DFT results

crystal; space group; theory; result; measured
(110)-oriented PdTl2 surface; I4/mcm; DFT (PBE); γ_surf 0.40 J m-2; -
Ca3Cu4Ge4; Immm; DFT (PBEsol); net spin moment 0.00 μ_B/atom; -
K2ZnGe2O6; C2221; DFT (r2SCAN); calculated band-gap energy 3.60 eV; -
(001)-oriented LaTeCl surface; Pmmn; r2SCAN+rVV10; VBM depth below vacuum 5.89 eV; -
rhombohedral LaAlO3; -; evGW0 from PBE; minimum direct band gap (evGW0) 6.52 eV; band gap 5.6 eV (single crystal, optical measurement)
fourfold vacancy beside Si in HfO2, 5 nm on 3.2 nm of SiO2; -; HSE06 defect levels and relaxation energies in a Poisson and trap-rate device model; "memory window 4.33 V; log₁₀(retention time/s) 8.34; log₁₀(t_erase/s) 0.356"; -
Ca3V2O8; C2/c; DFT (r2SCAN); "self-trapping energy of the electron polaron 0.87 eV; self-trapped electron level depth 1.94 eV; depth of the self-trapped electron level on V 1.94 eV"; -
TlSbF6; R-3; DFT (r2SCAN); calculated minimum direct energy gap 5.15 eV; -
Pd7TlH; F-43m; DFT (r2SCAN); net spin moment 0.00 μ_B/atom; -
black orthorhombic CsPbI3; -; r2SCAN+rVV10; enthalpy of formation -1.17 eV per atom; formation enthalpy -538.9 kJ/mol (solution calorimetry in DMSO)
Ce2N2BrCl; P4mm; DFT (r2SCAN); net spin moment 0.00 μ_B/atom; -
YPt2Pb; P63/mmc; r2SCAN+rVV10; "crystal density 13.73 g cm⁻³; decomposition energy ΔEd (compound minus competing phases) 48 meV/atom; atomization energy per atom 5.77 eV per atom; DOS at the Fermi level 0.47 per eV per atom"; -
KLuS2; R-3m; r2SCAN+rVV10; average volume per atom 24.4 Å³ per atom; volume 24.61 Å³/atom (301 K, diffraction)
NbBO4; I41/amd; r2SCAN+rVV10; enthalpy of formation -2.86 eV per atom; -
CaPd6Sn; P63/mmc; DFT (r2SCAN); "crystal density 10.08 g cm⁻³; decomposition energy ΔEd (compound minus competing phases) 20 meV/atom; atomization energy per atom 4.26 eV per atom; DOS at the Fermi level 0.38 per eV per atom"; -
LuAgTe2; P3m1; r2SCAN+rVV10; average volume per atom 30.5 Å³ per atom; -